Simulation summary

Within WC, FeCoPtNi [Pmmm, no. 47] (+1.5% shear strain between [010] and [100]) is found to have an average DOS within approximately ±0.2 eV of the Fermi level of 0.709 states/eV per atom, an avg. Fermi velocity vF of 3.592 10⁵ m/s, a spin polarization near EF of -40.08 % and a maximum spin magnetic moment on a single atom of 2.871 μ_B.

Ge4SSe2Te [Pm] (+3.6% uniaxial strain along [100]) was studied in PBE0@PBE, where its calculated E_gap equals 1.78 eV.

InBP2 [P-4m2, no. 115] was studied in PET-OMAD-S (machine-learned potential), where its atomic volume equals 17.5 A^3/atom.

Within DFT-r2SCAN, Sn4PbGeTe6 [C2/m, no. 12] is found to have an E_f of -0.25 eV atom⁻¹.

When CuCl (P63mc) is measured, the volume is 21.25 Å³/atom (diffraction). NaCl-type copper monochloride was studied in PBEsol+D3(BJ), where its atomic volume equals 15.2 A^3/atom.

Within DFT-PBE, PbHfO3 (lead hafnium oxide) [P4mm, no. 99] is found to have a crystal density of 9.924 g/cc, an average nearest-neighbor distance of 2.155 Å, an a-axis length of 4.146 Å, a c of 4.221 Å and a minimum distance from Pb to any other atom of 2.603 Å.

When Mg0.5Zn0.5O (alloy) is measured, the band gap is 4.5 eV (film). Within DFT-HSE06, MgZnO2 [P-4m2, no. 115] is found to have a calculated E_gap of 3.56 eV.

Within RPBE, D022 vanadium trialuminide is found to have an atomic volume of 15.1 A^3/atom.

Within PBE+U, KCoZr2F11 [C2/m, no. 12] is found to have a magnetic moment per atom of 0.20 μ_B/atom.

Within DFT-PBE, Zn3In [I4/mmm, no. 139] is found to have an average DOS within approximately ±0.2 eV of the Fermi level of 0.304 states/eV per atom and an avg. Fermi velocity vF of 15.07 10⁵ m/s.

Within DFT-PBEsol, FePtNi6 [P4/mmm, no. 123] (+1% biaxial strain in the (110) plane, other dimensions held) is found to have an average nearest-neighbor distance of 2.481 Å, a shortest Ni nearest-neighbour distance of 2.471 Å and a longest Ni bond length in the first coordination shell of 2.578 Å.

Within DFT-HSE06, GaAlAs2 [P3m1, no. 156] is found to have a calculated direct band gap of 1.392 eV.

Rb2Y2S3O [Pm, no. 6] was studied in DFT-PBEsol, where its calculated direct band gap equals 2.124 eV.

Within SevenNet-l3i5 (machine-learned potential), SnGeSi2O8 [P2/m, no. 10] (-0.75% biaxial strain in the (001) plane) is found to have an atomic volume of 9.4 A^3/atom.

HfSnS2Se2 [P3m1, no. 156] (+2% biaxial strain in the (0001) plane) was studied in rev-vdW-DF2, where its a-axis length equals 3.788 Å, its c equals 11.97 Å, its crystal density equals 5.795 g/cc, its average nearest-neighbor distance equals 2.654 Å, its shortest Se nearest-neighbour distance equals 2.683 Å and its longest Se bond length in the first coordination shell equals 2.686 Å.

PbFe2SnO6 [R3, no. 146] (+4.5% shear strain between [1-100] and [11-20]) was studied in DFT-PBE, where its magnetic moment per atom equals 0.00 μ_B/atom.

Within DFT-r2SCAN, SrCaVO4 [I4mm] is found to have a magnetic moment per atom of 0.14 μ_B/atom.

Within DFT (LDA), ZnSiN2 [R3m] (at 15 GPa) is found to have a harmonic mean of the directional hole effective masses of 0.724 mₑ.

Within DFT-PBEsol, SnSi4Ge5 [I-4m2, no. 119] (-1% uniaxial strain along [001]) (remark: doubtful: the gap is so narrow that the bands may be crossed or inverted) is found to have a calculated E_gap of 0.10 eV.

Within DFT-r2SCAN, Mg2CdZnO4 [P3m1, no. 156] (P3m1 order with 10% unlike pairs) is found to have a crystal density of 4.673 g/cc, an average nearest-neighbor distance of 1.989 Å, an a-axis length of 3.318 Å and a c of 21.65 Å.

An atomically thin sheet of ZrSnSe3Te (-1.5% biaxial strain in its plane) was studied in PBE+SOC (remark: doubtful), where its work function φ equals 5.24 eV.

SrCaTi2O6 [Pmm2] was studied in DFT-PBEsol, where its crystal density equals 4.515 g/cc, its average nearest-neighbor distance equals 2.021 Å, its a-axis length equals 3.862 Å, its cell length b equals 7.718 Å, its c equals 3.942 Å and its mean Sr-site bond distance (CN = 12) equals 2.766 Å.

TaNbSi2 [R-3m] (at 4 GPa) was studied in DFT-r2SCAN, where its volume strain εV equals -2.341 %.

Within WC, CdBe2Ge2 [P4/nmm] (remark: doubtful) is found to have an average DOS within approximately ±0.2 eV of the Fermi level of 0.173 states/eV per atom.

In6NSb5 [Pm, no. 6] was studied in DFT-PBEsol, where its average DOS within approximately ±0.4 eV of the Fermi level equals 0.212 states/eV per atom.

LiCaTiH6 [F-43m, no. 216] (on the lattice of LiSrTiH6) was studied in DFT-r2SCAN, where its maximum spin magnetic moment on a single atom equals 0.737 μ_B.

Within PET-OMat-S (machine-learned potential), SrNi2GaSi [I4mm] is found to have an E_f of -0.48 eV atom⁻¹.

Pb3Sn2S2Se3 [R-3m, no. 166] (+1% biaxial strain in the (10-10) plane) was studied in PET-MAD-S 1.6 (machine-learned potential), where its atomic volume equals 27.9 A^3/atom.

Within r²SCAN+D4, SbIn3O6 [R3, no. 146] is found to have a calculated E_gap of 1.64 eV.

HgInGaTe4 [I-4, no. 82] (+2.25% biaxial strain in the (001) plane) was studied in DFT-PBE, where its atomic volume equals 36.6 A^3/atom.

PbTaO3 [Pm-3m, no. 221] was studied in MACE-MPA-0 (machine-learned potential) (remark: without LO-TO splitting), where its highest-frequency Γ mode without LO–TO splitting equals 399 cm⁻¹.

WMoPtSi3 [Amm2] was studied in DFT-r2SCAN, where its atomic volume equals 14.2 A^3/atom.